Simulation summary

[HSE06 hybrid DFT] Ba2ThO4 (I4/mmm, no. 139): volume = 20 Å³ per atom
[r2SCAN meta-GGA] CsHSO3 (R3m, no. 160): volume = 17 Å³ per atom
[r2SCAN meta-GGA] Lu6O7S2 (R-3, no. 148): volume = 15 Å³ per atom
[HSE06 hybrid DFT] Cs2TiO3 (Cmcm): volume = 24 Å³ per atom
[r2SCAN meta-GGA] Zr2BiAs (P63/mmc, no. 194): volume = 23 Å³ per atom
[GGA-PBE] LiBS2 (Pna21, no. 33): volume = 15 Å³ per atom
[r2SCAN meta-GGA] Sr2Pb (Fm-3m, no. 225): volume = 44 Å³ per atom; vs lab value: Sr2Pb (Pnma): volume 38.47 Å³/atom (diffraction)
[r2SCAN meta-GGA] MgBe2F6 (I-42m): volume = 21 Å³ per atom